* Sr3Zn2Sn2 (space group Immm): r2SCAN theoretical energy gap 0.0 eV
* In2B3N3P2 (space group #160): vdW-DF-C09 theoretical energy gap 0.0 eV
* Pb3P2Se6 (space group #147), -2% [1-100] uniaxial strain: GLLB-SC theoretical energy gap 1.5 eV
* LiTiRhPb (space group #216), constrained to the LiZrRhPb lattice: revTPSS theoretical energy gap 1.0 eV
* LaAu6Si2 (space group #123), biaxially strained by +0.8% in the (001) plane: HSE06 theoretical energy gap 0.0 eV
* Sr2Ge3S8 (space group #12): evGW0@r2SCAN theoretical energy gap 1.8 eV
* 9R-barium ruthenate, +0.75% [1-100] uniaxial strain: r2SCAN theoretical energy gap 0.0 eV
* C4Te6 (space group #14), under 4 GPa: r2SCAN+D3(BJ) (remark: doubtful: the gap is so narrow that the bands may be crossed or inverted) theoretical energy gap 0.0 eV
* InSbSe (space group #8): rev-vdW-DF2 theoretical energy gap 0.8 eV
* BaLaFe2O5 (space group P4/mmm): PBEsol theoretical energy gap 0.0 eV
* C22H19NOSe (space group #1), under 2 GPa: r2SCAN+D3(BJ) theoretical energy gap 2.2 eV
* Cs2PbTe2 (space group #72), biaxially strained by +1.2% in the (001) plane: HSE06 theoretical energy gap 2.1 eV
* ZrSnPt2S8 (space group C2/m), on the lattice of TiSnPt2S8: HSE06 theoretical energy gap 1.3 eV
* CuGaSe2 (space group Ibam): HSE06+D3 theoretical energy gap 2.1 eV [expt.: CuGaSe2 (chalcopyrite, I-42d): band gap = 1.7 eV (direct)]
* LaCrO4 (lanthanum chromate(V)) (space group #88), treated as non-magnetic: HSE06 theoretical energy gap 0.0 eV
* Pt2Hg3Se2Te3 (space group #12): HSE06 theoretical energy gap 0.0 eV
* BaGe2 (barium digermanide) (space group #191): HSE06 theoretical energy gap 0.0 eV [expt.: BaGe2 (orthorhombic, Pnma): band gap = 1.0 eV]
* Mo3VO8 (space group Pmm2): HSE06 (remark: doubtful) theoretical energy gap 0.0 eV
* HfRhPtZn (space group #119): LDA theoretical energy gap 0.0 eV
* Bi4Ti3O12 (bismuth titanate) (space group #139), under 2.5 GPa: HSE06 theoretical energy gap 3.0 eV [expt.: Bi4Ti3O12 (orthorhombic layered perovskite (Aurivillius), Aea2) at ambient pressure: band gap = 3.33 eV (powder, UV-vis diffuse reflectance spectroscopy)]
* Fe3CoPd2Ni6 (space group #99), +1.5% (110) biaxial strain, out-of-plane dimension fixed: HSE06 theoretical energy gap 0.0 eV
* Ti2Mo5Co (space group #47), +3% strain along [100], no Poisson relaxation: HSEsol theoretical energy gap 0.0 eV
* Y4HfGe3O14 (space group #166): r2SCAN theoretical energy gap 4.0 eV
* CH3GeNO (space group Pnma): rVV10 theoretical energy gap 4.6 eV